Simulation summary

Task: estimate the r2SCAN+U result for CoBi$_4$LiO$_8$ [P-1, no. 2].
Answer: atomic volume 13.8 A^3/atom

Q: What does r2SCAN meta-GGA give for MgCN$_2$ [I-42d, no. 122]?
A: The computed minimum vertical gap between the valence and conduction bands is 4.34 eV.

Q: What does HSE06 hybrid DFT give for Au$_2$LiRbS$_2$ [Cmme, no. 67]?
A: The computed bandgap is 2.59 eV.

Q: What does r2SCAN+rVV10 give for SrGeO2Se [Cm]?
A: The net magnetic moment μ is 0.00 μ_B/atom.

Task: estimate the r2SCAN+rVV10 result for NiFeS [Cmcm].
Answer: atomic volume 15.1 A^3/atom

Task: estimate the HSE06 hybrid DFT result for InLaBr$_4$ [P2/c, no. 13].
Answer: computed minimum vertical gap between the valence and conduction bands 3.50 eV

Q: What does r2SCAN meta-GGA give for NaB5C [P4mm] (no spin)?
A: The computed minimum vertical gap between the valence and conduction bands is 1.56 eV.

Q: What does DD-RSH-CAM, with the vacuum from r2SCAN give for a TlOCl(001) slab [Pmmn, no. 59] (against: water)?
A: The DD-RSH-CAM ionization potential is 9.23 eV and the E$_{vac}$ − E$_{CBM}$ (DD-RSH-CAM) is 6.26 eV.

Task: estimate the DFT (PBE) result for ZrVP [Pnma].
Answer: heat of formation -1.14 eV/atom

Task: estimate the a fit to the RPA's screening (on r2SCAN's bands) result for NaMg3InS5 [C2/m].
Answer: inverse range of the dielectric screening 1.27 Å⁻¹

Task: estimate the r2SCAN+D4 result for CN$_2$S$_2$Cl$_2$ [C2/m, no. 12].
Answer: net magnetic moment μ 0.00 μ_B/atom

Measurements on Tl2HfSe3 (P21/m) find a volume of 27.78 Å³/atom (296 K, diffraction).
Q: What does DFT (PBE) give for Tl2HfSe3 [P21/m]?
A: The atomic volume is 29.6 A^3/atom.

Task: estimate the r2SCAN meta-GGA result for MgLi$_4$P$_2$ [Pmm2, no. 25].
Answer: net magnetic moment μ 0.00 μ_B/atom

Task: estimate the HSE06 hybrid DFT result for Rb2AgMoI6 [Fm-3m].
Answer: net magnetic moment μ 0.00 μ_B/atom

Q: What does r2SCAN meta-GGA give for Na$_7$Ge$_2$SbO$_{10}$ [C2/m, no. 12]?
A: The mass density is 4.47 g cm⁻³, the formation energy ΔE$_{cp}$ relative to the most competing phases is 76 meV per atom and the cohesion energy is 4.14 eV/atom.

Task: estimate the r2SCAN+rVV10 result for AgLu$_5$Se$_8$ [C2/m, no. 12].
Answer: atomic volume 25.4 A^3/atom

Q: What does r2SCAN meta-GGA give for RuCuSr$_2$O$_6$ [Cm, no. 8]?
A: The mass density is 6.08 g cm⁻³, the formation energy ΔE$_{cp}$ relative to the most competing phases is 31 meV per atom and the cohesion energy is 4.98 eV/atom.

Task: estimate the r2SCAN meta-GGA result for MgNa$_2$GeS$_4$ [I-4, no. 82].
Answer: heat of formation -1.15 eV/atom

Task: estimate the r2SCAN+rVV10 result for BaMg2Bi2 [P-3m1].
Answer: shear modulus 25 GPa and modulus of elasticity in tension 61 GPa

Q: What does r2SCAN meta-GGA give for Ca4Ir7Ge6 [Im-3m]?
A: The net magnetic moment μ is 0.00 μ_B/atom.

Task: estimate the r2SCAN meta-GGA result for LaPtSn [P-62m].
Answer: net magnetic moment μ 0.00 μ_B/atom

Q: What does r2SCAN meta-GGA give for Na$_6$O$_9$Se$_2$ [Fm-3m, no. 225]?
A: The mass density is 3.02 g cm⁻³, the formation energy ΔE$_{cp}$ relative to the most competing phases is 14 meV per atom and the cohesion energy is 3.65 eV/atom.

Task: estimate the r2SCAN meta-GGA result for WCo7P2 [I4/mmm].
Answer: net magnetic moment μ 0.18 μ_B/atom

Task: estimate the r2SCAN+rVV10 result for ReTaTe$_4$ [Pmmn, no. 59].
Answer: atomic volume 26.1 A^3/atom